## MoPtNi (Imm2), (100) surface, 6.7 Å film
PBEsol results
electronic DOS in a window of about ±0.2 eV centered on the Fermi energy: 1.111 states/eV per atom

## tetragonal PdAu (P4/nmm, No. 129)
PBE results
⟨v_F⟩: 3.881 10⁵ m/s

## simple cubic Ge (Pm-3m), Sn substituting for Ge, 1 in 32
r2SCAN results
electronic DOS in a window of about ±0.4 eV centered on the Fermi energy: 0.439 states/eV per atom

## alpha-PbO2-type GeO2 (Pbcn, No. 60)
r2SCAN results
E_form: -1.83 eV atom⁻¹
expt.: GeO2 (phase not stated): formation enthalpy -580 kJ/mol (298 K)

## (10-10)-oriented trigonal Ga5AlN6 surface (P31m, No. 157), slab thickness = 4.8 Å
PBE0@PBE results
theoretical direct gap E_g,dir: 3.245 eV

## (11-20)-oriented rhombohedral HgSnCO surface (R3m, No. 160), slab thickness = 3.6 Å
PBE results
conduction band minimum below the vacuum level: 4.50 eV

## (0001)-oriented beta-Si3N4 surface (P63/m, No. 176), slab thickness = 7.3 Å
PBE results
E_vac − E_VBM: 5.78 eV

## (11-20)-oriented rhombohedral Pb2SSe surface (R-3m, No. 166), slab thickness = 4.3 Å
MS2 results
conduction band minimum below the vacuum level: 3.10 eV

## Cd4ZnTe5 (Imm2), (100) surface, 4.6 Å film
PBEsol results
remark: doubtful: it includes the strain energy of another functional's geometry
surface energy per unit area: 0.28 J/m2

## cubic Ag (Fm-3m, No. 225)
MEAM (force field) results
V/N: 16.9 Å³/atom
expt.: volume 17.05 Å³/atom (293 K, diffraction)

## monoclinic Hf3VO8 (C2/m, No. 12)
PET-OMat-S (machine-learned potential) results
incompressibility: 208 GPa

## (010)-oriented orthorhombic SnSiO4 surface (P21212, No. 18), slab thickness = 7.4 Å
r2SCAN results
surface energy per unit area: 1.18 J/m2

## YCl, iodine incorporated on the chlorine sublattice in a sheet, on 1 of 18 sublattice sites
PBEsol results
a-axis lattice constant: 3.670 Å
thickness t measured between outermost atomic centres: 6.857 Å
⟨d_NN⟩ (dopant site, 3-fold coordination): 3.093 Å
relative change in area per atom: 0.501 %

## (100)-oriented tetragonal Ba2ZrS4 surface (I4/mmm, No. 139), slab thickness = 12.3 Å
PBEsol results
conduction band minimum below the vacuum level: 3.70 eV

## tetragonal SnSi (I-4m2, No. 119)
PBEsol results
ρ: 4.580 g/cm^3
average nearest-neighbour interatomic distance: 2.540 Å
a-axis lattice constant: 4.208 Å
lattice constant c: 18.03 Å
average distance d_avg from Si to the 4 nearest atoms: 2.489 Å

## (11-20)-oriented hexagonal RbPb2AsBr2 surface (P-6m2, No. 187), slab thickness = 8.6 Å
PBEsol results
conduction band minimum below the vacuum level: 3.31 eV

## AlN (Fm-3m), (110) surface, 4.3 Å film
SCAN results
workfunction: 4.47 eV
expt.: AlN (P63mc): work function 4.7 eV

## HfO2 (Pca21), (100) surface, 10.4 Å film
PBEsol results
surface energy per unit area: 1.60 J/m2

## AgI (Fm-3m)
SevenNet-0 (machine-learned potential) results
V/N: 29.3 Å³/atom
expt.: AgI (P6mm): volume 34.45 Å³/atom (diffraction)

## B1 ZrC, tantalum incorporated on the zirconium sublattice, on 1 of 16 sublattice sites
revPBE results
electronic DOS in a window of about ±0.4 eV centered on the Fermi energy: 0.169 states/eV per atom

## (010)-oriented monoclinic InGaAl2P4 surface (Cm, No. 8), slab thickness = 7.9 Å
PBE results
average nearest-neighbour interatomic distance: 2.377 Å
slab thickness between the outermost nuclei: 6.646 Å
minimum atomic pair distance r_min: 2.336 Å

## (110)-oriented CuAu-type MgIn surface, slab thickness = 14.0 Å
PBE results
electronic DOS in a window of about ±0.2 eV centered on the Fermi energy: 0.467 states/eV per atom

## NbWO4 (P-6m2), neutral Nb vacancy, 24-atom cell, from the pure elements
LDA results
remark: doubtful: it includes the strain energy of another functional's geometry
E_f: 3.82 eV

## SnGeSSe (R3m)
LDA results
remark: doubtful: it includes the strain energy of another functional's geometry
E_form: -0.39 eV atom⁻¹